Mn2TiS4 (Cm) (-0.8% biaxial strain in the (001) plane) was studied in r²SCAN, where its lattice constant a equals 13.07 Å, its lattice constant b equals 3.510 Å, its lattice constant c equals 6.283 Å, its density equals 3.684 g/cm³, its mean distance to the nearest neighbour equals 2.452 Å and its shortest distance from S to its first shell of neighbours equals 2.393 Å.
Ni3Cu2Zn3 intermetallic (Immm, #71) was studied in r²SCAN, where its lattice constant a equals 2.773 Å, its lattice constant b equals 4.079 Å, its lattice constant c equals 16.43 Å, its density equals 8.922 g/cm³, its mean distance to the nearest neighbour equals 2.459 Å and its shortest distance from Ni to its first shell of neighbours equals 2.448 Å.
Within r²SCAN, Sr2HgSn intermetallic (Fm-3m, #225) is found to have a lattice constant a of 8.051 Å, a density of 6.295 g/cm³ and a mean distance to the nearest neighbour of 3.486 Å.
HfZrTi2Nb4Ge4 (Amm2) was studied in r²SCAN, where its lattice constant a equals 5.389 Å, its lattice constant b equals 5.400 Å, its lattice constant c equals 14.62 Å, its density equals 8.024 g/cm³, its mean distance to the nearest neighbour equals 2.700 Å and its shortest distance from Ge to its first shell of neighbours equals 2.686 Å.
Within r²SCAN, Cu6Sn intermetallic (R-3m, #166) is found to have a lattice constant a of 4.159 Å, a lattice constant c of 18.18 Å, a density of 9.144 g/cm³, a mean distance to the nearest neighbour of 2.458 Å, a shortest distance from Sn to its first shell of neighbours of 2.607 Å and a longest distance from Sn to its first shell of neighbours of 2.627 Å.
Within r²SCAN, Au6Sn5 intermetallic (C2/c, #15) (under biaxial strain of +1.5% in the (001) plane) is found to have a lattice constant a of 12.33 Å, a lattice constant b of 7.815 Å, a lattice constant c of 10.41 Å, a density of 11.83 g/cm³, a mean distance to the nearest neighbour of 2.802 Å and a shortest distance from Sn to its first shell of neighbours of 2.766 Å.
ZrBr2Cl (Amm2) was studied in HSE06+D3, where its lattice constant a equals 6.232 Å, its lattice constant b equals 11.74 Å, its lattice constant c equals 6.936 Å, its density equals 3.748 g/cm³ and its mean distance to the nearest neighbour equals 2.609 Å.
Within HSE06, barium bismuth aluminum oxide (BaBi2Al2O7) (R32, #155) is found to have a lattice constant a of 5.525 Å, a lattice constant c of 24.26 Å, a density of 5.604 g/cm³, a mean distance to the nearest neighbour of 1.891 Å, a shortest distance from Al to its first shell of neighbours of 1.739 Å and a longest distance from Al to its first shell of neighbours of 1.765 Å.
Na2CuF4 (P21/c) (-1.2% biaxial strain in the (010) plane) was studied in r²SCAN, where its lattice constant a equals 3.218 Å, its lattice constant b equals 9.310 Å, its lattice constant c equals 5.503 Å, its density equals 3.740 g/cm³, its mean distance to the nearest neighbour equals 2.012 Å and its shortest distance from F to its first shell of neighbours equals 1.910 Å. Experiment gives Na2CuF4 (P21/c) a = 3.267 Å (single crystal, single-crystal X-ray diffraction, on the paper's own axes).
Within PBEsol, Ti2NbTe4 (C2/m) (+2.25% biaxial strain in the (001) plane) is found to have a lattice constant a of 14.60 Å, a lattice constant b of 3.740 Å, a lattice constant c of 6.903 Å, a density of 6.987 g/cm³, a mean distance to the nearest neighbour of 2.752 Å and a shortest distance from Nb to its first shell of neighbours of 2.754 Å.
lithium tin arsenide (LiSnAs) (R-3m, #166) was studied in r2SCAN+rVV10, where its lattice constant a equals 4.201 Å, its lattice constant c equals 25.84 Å, its density equals 5.061 g/cm³ and its mean distance to the nearest neighbour equals 2.673 Å.
cadmium mercury zinc oxide (CdHgZn4O6) (P3m1, #156) was studied in PBEsol, where its lattice constant a equals 3.311 Å, its lattice constant c equals 16.83 Å, its density equals 6.966 g/cm³ and its mean distance to the nearest neighbour equals 2.011 Å.
Within HSE06+D3, POI3 (Pmn2_1, #31) (under uniaxial strain of +0.5% in the [001] direction) is found to have a lattice constant a of 11.79 Å, a lattice constant b of 6.140 Å, a lattice constant c of 5.678 Å, a density of 3.457 g/cm³, a mean distance to the nearest neighbour of 2.036 Å and a mean transverse strain of -0.044 %.
Gd3Ni3AlGa2 intermetallic (Amm2, #38) was studied in PBEsol, where its lattice constant a equals 3.867 Å, its lattice constant b equals 11.91 Å, its lattice constant c equals 6.850 Å, its density equals 8.570 g/cm³ and its mean distance to the nearest neighbour equals 2.654 Å.
Within r2SCAN+rVV10, C5FeSe5 (C2/c, #15) is found to have a lattice constant a of 13.57 Å, a lattice constant b of 7.678 Å, a lattice constant c of 11.35 Å, a density of 3.138 g/cm³, a mean distance to the nearest neighbour of 1.692 Å and a β of the conventional cell of 113.9 °.
Within PBEsol, Mn3Ba2Sb2O2 (I4/mmm, #139) is found to have a lattice constant a of 4.051 Å, a lattice constant c of 21.25 Å, a density of 6.809 g/cm³ and a mean distance to the nearest neighbour of 2.422 Å. When it is measured, a = 4.367 Å.
Within r2SCAN+D3(BJ), ordered WS0.75Se1.25 (Pm, #6) (under biaxial strain of +0.8% in the (001) plane) is found to have a lattice constant a of 5.671 Å, a lattice constant b of 3.275 Å, a lattice constant c of 12.79 Å, a density of 8.574 g/cm³, a mean distance to the nearest neighbour of 2.463 Å and a shortest distance from Se to its first shell of neighbours of 2.527 Å.
Pt2Ni3Pb4 intermetallic (P3m1, #156) (under biaxial strain of -2.25% in the (0001) plane) was studied in r²SCAN, where its lattice constant a equals 4.227 Å, its lattice constant c equals 10.75 Å, its density equals 13.93 g/cm³, its mean distance to the nearest neighbour equals 2.642 Å, its shortest distance from Pb to its first shell of neighbours equals 2.454 Å and its longest distance from Pb to its first shell of neighbours equals 2.913 Å.
ZnNiC4N4 (P4_2/mcm, #132) (at 3 GPa) was studied in r²SCAN, where its lattice constant a equals 4.823 Å, its lattice constant c equals 13.86 Å, its density equals 2.350 g/cm³ and its mean distance to the nearest neighbour equals 1.300 Å. Measurements on ZnNiC4N4 (P42/mcm) at ambient pressure find a = 5.263, c = 12.987 Å (single crystal, 300 K, single-crystal X-ray diffraction).
zirconium cobalt ruthenium silicide (Zr2CoRuSi2) (C2/m, #12) was studied in r²SCAN, where its lattice constant a equals 9.817 Å, its lattice constant b equals 3.510 Å, its lattice constant c equals 5.361 Å, its density equals 7.168 g/cm³, its mean distance to the nearest neighbour equals 2.474 Å and its β of the conventional cell equals 91.36 °.
Y3MnAl3SiGe (P-6) (spins alternating (0001) planes) was studied in PBEsol, where its lattice constant a equals 6.866 Å, its lattice constant c equals 4.177 Å, its density equals 4.901 g/cm³ and its mean distance to the nearest neighbour equals 2.715 Å.
zinc aluminum tin nitride (ZnAl2SnN4) (Pm, #6) was studied in r²SCAN, where its lattice constant a equals 5.283 Å, its lattice constant b equals 3.237 Å, its lattice constant c equals 5.579 Å, its density equals 5.119 g/cm³, its mean distance to the nearest neighbour equals 1.918 Å and its β of the conventional cell equals 90.01 °.
Within r²SCAN, VNbWRu3 intermetallic (P4mm, #99) (under biaxial strain of -0.8% in the (001) plane) is found to have a lattice constant a of 2.894 Å, a lattice constant c of 10.47 Å, a density of 11.94 g/cm³, a mean distance to the nearest neighbour of 2.619 Å, a shortest distance from Ru to its first shell of neighbours of 2.498 Å and a longest distance from Ru to its first shell of neighbours of 2.962 Å.
Within PBEsol, Al7InN2As6 (Pmm2, #25) is found to have a lattice constant a of 3.790 Å, a lattice constant b of 7.720 Å, a lattice constant c of 10.72 Å, a density of 4.135 g/cm³ and a mean distance to the nearest neighbour of 2.213 Å.